Computed values

Crystal & Space group & Functional & Calculated Eg [eV] & measured \\
\hline
K3TlSe2 & I-42d & hybrid DFT (HSE06) & 2.38 & - \\
GdIn6GaSe20 & P2 & hybrid DFT (HSE06) & 1.87 & - \\
Cd3InSbTe3 & R3m & hybrid DFT (HSE06) & 0.99 & - \\
SrBe4O5 & C2 & HSEsol & 5.98 & - \\
AuSbO4 & P2/m & hybrid DFT (HSE06) & 2.98 & - \\
AgPH2 & P3121 & hybrid DFT (HSE06) & 3.51 & - \\
LiMg7Hg7TcSe8S8 & Pm & r2SCANh & 0.82 & - \\
BaBi7V8O32 & P1 & hybrid DFT (HSE06) & 1.35 & - \\
CdGe11Se12 & Pmc21 & hybrid DFT (HSE06) & 0.24 & - \\
MgHg3Se4 & P-43m & r2SCAN+rVV10 & 0.29 & - \\
MoSeI & F-43m & hybrid DFT (HSE06) & 1.77 & - \\
ZnAl2SiAs4 & Pmn21 & hybrid DFT (HSE06) & 1.93 & - \\
KBa2Ta2VO9 & P-3m1 & hybrid DFT (HSE06) & 2.19 & - \\
GdAg24AlRh6F48 & P1 & hybrid DFT (HSE06) & 2.62 & - \\
Zn4Ti3Ge3O16 & P-1 & DD-RSH-CAM with spin-orbit coupling & 5.49 & - \\
CuTaS3 & P-1 & HSE06 with spin-orbit coupling & 0.56 & CuTaS3 (Pnma): band gap 1.24 eV (photoluminescence) \\
Ca7AgW8O32 & P-4 & r2SCAN+U+rVV10 & 0.29 & - \\
AgHg2BSe4 & I-4 & HSE06+D3 & 0.77 & - \\
TiO2 & I4/mmm & hybrid DFT (HSE06) & 3.18 & TiO2 (anatase, I41/amd): band gap 3.2 eV \\
CuGaGe2P4 & I-4 & hybrid DFT (HSE06) & 1.39 & - \\
ordered Ge0.5Si0.5 & P-3m1 & hybrid DFT (HSE06) & 0.73 & Ge0.5Si0.5 (alloy, amorphous): optical gap 1.43 eV (film, hydrogenated a-Si,Ge:H, about 50 at.% Ge, magnetron sputtered, Tauc plot) \\
Cd15Zn16AlPTe31 & P1 & HSEsol & 1.76 & - \\
HgHSF & P21/m & HSE06+D3 & 3.80 & - \\
Ba4SnO6 & R-3c & HSEsol & 4.19 & - \\